Computed values

formula  symmetry  theory  result  experimental value
TiRuTe (titanium ruthenium telluride)  F-43m  r2SCAN with the gap of HSE06, with independent particles  film's extinction coefficient k at 365 nm 2.21; film's refractive index n at 365 nm 3.84  -
Al1 F6 N1 O1 Zn1  C2/m  the Bethe-Salpeter equation for an X-ray absorption spectrum (on r2SCAN's bands)  cross-section at the first peak of the N K edge by the Bethe-Salpeter equation 10.76 Mb  -
Ba1 La1 N3 Nb2 O3 (0001)  R3  r2SCAN meta-GGA  surface energy 1.31 J/m2  -
V13O16 (vanadium oxide)  Fmm2  SCAN  density 5.29 g/cm³; states at Fermi level 0.37 per eV per atom  -
L12 VRh3 (221)  -  r2SCAN meta-GGA  work function 4.62 eV  -
Cu2In2Se3S  C2  HSE06 hybrid DFT  calculated band gap 0.88 eV  CuInSe1.5S0.5 (alloy, I-42d): band gap = 1.1 eV (film, 295 K, optical transmission)
MoReO6  Fm-3m  r2SCAN+U  volume 13.4 Å³/atom  -
LaInSe (lanthanum indium selenide)  P4/nmm  a learned potential, on a structure that the potential relaxed and DFT didn't  volume by a learned potential, on a structure that it relaxed and DFT didn't 27.88 Å³ per atom; formation energy by a learned potential, on a structure that it relaxed and DFT didn't -1.404 eV per atom; energy above rivals by a learned potential, on a structure that it relaxed and DFT didn't 145 meV per atom  -